{"formula": "cubic strontium titanate", "measured": "electron mass 1.8 mₑ (roughly, a density-of-states mass, at light doping, below 9 K, from the electronic specific heat, on Nb-doped single crystals)", "xc": "GGA-PBE", "electron effective mass [m_e]": 0.54}
{"formula": "SnGe3Te2Se2", "sg": "Pm", "xc": "DFT-LDA", "remark": "doubtful: it includes the strain energy of another functional's geometry", "formation energy [eV/atom]": -0.1}
{"formula": "Ni2SnBi", "sg": "P-3m1", "case": "superlattice with a 2 + 2 repeat", "xc": "GGA-PBEsol", "volume [Å³/atom]": 18}
{"formula": "MgCdSe2", "sg": "I-42d", "xc": "HSE06@PBE", "calculated band gap [eV]": 2.4}
{"formula": "tungsten disulfide", "case": "atomically thin sheet, double layer, interlayer rotation 180°, S at the W top site", "xc": "PBEsol0", "calculated band gap [eV]": 2.5}
{"formula": "Mg2AuAgCd2", "sg": "P-6m2", "xc": "MACE-MPA-0 (machine-learned potential)", "elastic constant C11 [GPa]": 88.26, "elastic constant C12 [GPa]": 91.81, "elastic constant C13 [GPa]": 28.81, "elastic constant C33 [GPa]": 96.49, "elastic constant C44 [GPa]": 8.76, "highest zone-centre vibration of the computed cell [cm⁻¹]": 263.8}
{"formula": "PdNiSTe", "sg": "P3m1", "xc": "GGA-PBEsol", "density of states within about 0.4 eV of the Fermi level [states/eV per atom]": 0.589}
{"formula": "tungsten ditelluride", "case": "atomically thin sheet, bilayer, parallel stacking, Te over Te", "xc": "GGA-PBE", "ionization potential [eV]": 4.7}